MS2 gives a sheet of molybdenum diselenide (MoSe2) (remark: without LO-TO splitting) a highest zone-center phonon of 361 cm⁻¹.

PET-OMat-S (machine-learned potential) predicts that B2 YAg (remark: without LO-TO splitting) has a highest zone-center phonon of 118 cm⁻¹.

PET-MAD-S 1.6 (machine-learned potential) gives a sheet of gallium(II) selenide (GaSe) (-1% uniaxial strain along a shortest lattice vector) (remark: without LO-TO splitting) a highest zone-center phonon of 302 cm⁻¹.

MACE-MPA-0 (machine-learned potential) predicts that B2 AlCo (remark: without LO-TO splitting) has a highest zone-center phonon of 289 cm⁻¹.

LDA gives a sheet of zirconium diselenide (ZrSe2) (remark: without LO-TO splitting) a highest zone-center phonon of 259 cm⁻¹.

PBEsol gives trigonal MgCdZn2S4 in P3m1, No. 156 (+3% uniaxial strain along [0001], other dimensions held) (remark: without LO-TO splitting) a highest zone-center phonon of 361 cm⁻¹.

LDA gives trigonal InGaSb2 in P3m1, No. 156 (-2% biaxial strain in the (10-10) plane) (remark: without LO-TO splitting) a highest zone-center phonon of 218 cm⁻¹.

r2SCAN+D3(BJ) predicts that Cs2SiF6 in Fm-3m (-1% uniaxial strain along [111]) (remark: without LO-TO splitting) has a highest zone-center phonon of 721 cm⁻¹. When unstrained Cs2SiF6 (Fm-3m) is measured, the highest zone-centre phonon is 723 cm⁻¹ (powder, infrared absorption in Nujol mull).

PET-OMat-S (machine-learned potential) gives orthorhombic Cr4NbN5 in Immm, No. 71 (remark: without LO-TO splitting) a highest zone-center phonon of 583 cm⁻¹.

r2SCAN gives tetragonal ThRu2Ge2 in I4/mmm, No. 139 (+0.8% uniaxial strain along [110]) (remark: without LO-TO splitting) a highest zone-center phonon of 283 cm⁻¹.

CHGNet 0.3.0 (machine-learned potential) predicts that trigonal Zn4S3Se in P3m1, No. 156 (at 4.5 GPa) (remark: without LO-TO splitting) has a highest zone-center phonon of 298 cm⁻¹.

PBEsol predicts that tetragonal Sn2NCl in P-4m2, No. 115 (remark: without LO-TO splitting) has a highest zone-center phonon of 437 cm⁻¹.

GFN1-xTB (tight binding) predicts that wurtzite CuCl in P63mc (+1% biaxial strain in the (0001) plane) (remark: without LO-TO splitting) has a highest zone-center phonon of 253 cm⁻¹. In experiments on unstrained CuCl (F-43m), the highest zone-centre phonon is 166 cm⁻¹ (4.2 K, inelastic neutron scattering).

Tersoff (force field) gives trigonal Ge3Si in P3m1, No. 156 (+1.5% biaxial strain in the (0001) plane, other dimensions held) (remark: without LO-TO splitting) a highest zone-center phonon of 417 cm⁻¹.

MACE-MPA-0 (machine-learned potential) gives rhombohedral B5P3As2 in R3m, No. 160 (remark: without LO-TO splitting) a highest zone-center phonon of 575 cm⁻¹.

PBE gives cubic strontium hafnate in Pm-3m, No. 221 (at 5 GPa) (remark: without LO-TO splitting) a highest zone-center phonon of 600 cm⁻¹.